{"compound": "KAlSeS", "space_group": "C2", "method": "PET-MAD-S 1.6 (machine-learned potential)", "volume [Å³ per atom]": 32.3}
{"compound": "YCuGa5", "space_group": "P4/mmm", "method": "HSEsol", "volume [Å³ per atom]": 17.4}
{"compound": "red zinc diphosphide", "method": "PET-OMat-S (machine-learned potential)", "volume [Å³ per atom]": 20.2, "measured": "volume 19.99 Å³/atom (diffraction)"}
{"compound": "MgCd4S2Se3", "space_group": "Imm2", "system": "-1.5% biaxial strain in the (001) plane", "method": "DFT-PBEsol", "volume [Å³ per atom]": 26.0}
{"compound": "TaNiSi", "space_group": "P-6m2", "method": "DFT (LDA)", "volume [Å³ per atom]": 13.0}
{"compound": "ZrTiZn2Si4", "space_group": "P4mm", "method": "HSE03", "volume [Å³ per atom]": 15.1}
{"compound": "Cu2NiSiO4", "space_group": "P2/m", "system": "-1.6% uniaxial strain along [001]", "method": "DFT-r2SCAN", "volume [Å³ per atom]": 9.9}
{"compound": "AgAlSe2", "space_group": "P-4m2", "system": "+1.5% biaxial strain in the (001) plane", "method": "r2SCAN+SOC", "volume [Å³ per atom]": 24.8, "measured": "unstrained AgAlSe2 (I-42d): volume 23.83 Å³/atom (diffraction)"}
{"compound": "ScPtPd2", "space_group": "P4/mmm", "system": "at 15 GPa", "method": "mBEEF", "volume [Å³ per atom]": 14.4}
{"compound": "TaCo5", "space_group": "Cmmm", "method": "DFT-r2SCAN", "volume [Å³ per atom]": 11.7}
{"compound": "GaBi3SeTe5", "space_group": "Pm", "method": "rev-vdW-DF2", "volume [Å³ per atom]": 33.4}
{"compound": "Sn2HfGeN4", "space_group": "Cm", "method": "r2SCAN+D3(BJ)-ATM", "volume [Å³ per atom]": 15.2}
{"compound": "Tl2GeSeTe", "space_group": "P2_1/m", "method": "DFT-PBEsol", "volume [Å³ per atom]": 29.0}
{"compound": "cadmium germanium nitride (CdGeN2)", "space_group": "I-42d", "method": "WC", "volume [Å³ per atom]": 13.2}
{"compound": "rock-salt strontium oxide", "method": "N12", "volume [Å³ per atom]": 16.8, "measured": "volume 17.18 Å³/atom (diffraction)"}
{"compound": "Ta4W", "space_group": "R-3m", "system": "-4.5% uniaxial strain along [11-20]", "method": "DFT-PBEsol", "volume [Å³ per atom]": 17.0}